Simulation summary

Compound	Space group	Case	Theory	Volume [Å^3/atom]	observed
Ta2NbW2C5	R-3m	+3% biaxial strain in the (0001) plane	PBEsol	11.1	-
NbAsI	P-6m2	-	rev-vdW-DF2	23.5	-
LuYSc2O6	P4/mmm	-	r²SCAN	12.6	-
Pb2NbRuO6	P4/mmm	-1.5% biaxial strain in the (001) plane	MACE-MPA-0 (machine-learned potential)	13.3	-
wurtzite CdTe	P63mc	-	PET-OMat-S+D3(BJ) (machine-learned potential)	34.7	CdTe (F-43m): volume 34.01 Å³/atom (diffraction)
HgZn3S2Te2	P3m1	-0.5% biaxial strain in the (0001) plane	PET-OMAD-S (machine-learned potential)	24.7	-
SrGaAlTe4	I222	-	LDA	31.0	-
InGaSb2	P3m1	-	rVV10	33.6	-
Si	Ia-3	-	GFN1-xTB (tight binding)	20.2	volume 18.26 Å³/atom (diffraction)
Pb3HfSn2O9	P4/mmm	at 10 GPa	PET-OMat-S (machine-learned potential)	13.4	-
ScV5Si5	C2/m	-	PBE	13.8	-
CrReS6	P4/m	at 5 GPa	PBEsol	18.2	-